DFT results

Crystal	Space group	System	Functional	Remark	net magnetization [μB per atom]	expt.
tetragonal Mn$_{6}$Ga$_{2}$CN	P4/mmm	-	PBE	-	0.71	-
Pb2MnHgO4	P4/mmm	at 7.5 GPa	RPBE	-	0.00	-
orthorhombic BeGd$_{2}$Ge$_{3}$	Fmmm	-	PBE+U	-	0.00	-
cubic Mn$_{3}$CuZn$_{4}$	Im$\bar{3}$m	-	PBEsol	-	0.00	-
Heusler Ni2MnSn	Fm-3m	-1.6% biaxial strain in the (111) plane	PBEsol	-	0.97	unstrained Ni2MnSn (L2_1 Heusler, Fm-3m): saturation moment per atom = 1 μB (3 K, SQUID M(H) extrapolated from 7 T)
monoclinic CaCoF$_{4}$	C2/c	-	r²SCAN	-	0.00	-
orthorhombic PdCo$_{3}$GeSi	Pmma	-	PBE	-	0.24	-
tetragonal BaCoPdAs$_{2}$	I$\bar{4}$m2	-	PBEsol	not the ground state; doubtful	0.28	-